First-principles data

LDA gives CaZn2As2 in P4/nmm an atomic volume of 19.1 Å³ per atom. Measurements on CaZn2As2 (P-3m1) find a volume of 21.03 Å³/atom (diffraction).
LDA gives GaMnIr2 in P4/mmm (parallel magnetic moments) an atomic volume of 13.4 Å³ per atom.
r2SCAN+D3(BJ) gives C8H7BrO2 in P-1 (-1% biaxial strain in the (001) plane) an atomic volume of 10.3 Å³ per atom. Experiment gives unstrained C8H7BrO2 (P-1) a volume of 10.70 Å³/atom (173 K, diffraction).
optB88-vdW predicts that CS14 in R-3m (at p = 1 GPa) has an atomic volume of 23.7 Å³ per atom. In the lab, CS14 (R-3m) at ambient pressure shows a volume of 25.30 Å³/atom (diffraction).
PBEsol predicts that Lu2AlNbO7 in Cm (+0.8% biaxial strain in the (001) plane) has an atomic volume of 14.2 Å³ per atom.
PBEsol predicts that CdZn3O4 in P-4m2 (biaxial ε_∥ = -0.75%, (001) plane) has an atomic volume of 12.8 Å³ per atom.
r2SCAN predicts that Ca3Cd2AsP3 in Cm has an atomic volume of 22.8 Å³ per atom.
HSE06 gives AgZnNbO4 in I-4 (+1.5% biaxial strain in the (001) plane) an atomic volume of 17.1 Å³ per atom.
PET-OMat-S (machine-learned potential) gives CoNi5 in Cmmm an atomic volume of 10.8 Å³ per atom.
PBEsol predicts that YbCoIn2 in Cmcm has an atomic volume of 20.0 Å³ per atom.
r2SCAN+D3(BJ) predicts that C13H16Ru in P212121 (at p = 2 GPa) has an atomic volume of 7.6 Å³ per atom. In experiments on C13H16Ru (P212121) at ambient pressure, the volume is 8.90 Å³/atom (150 K, diffraction).
optB88-vdW gives Si4Ge3Sn in Amm2 an atomic volume of 23.6 Å³ per atom.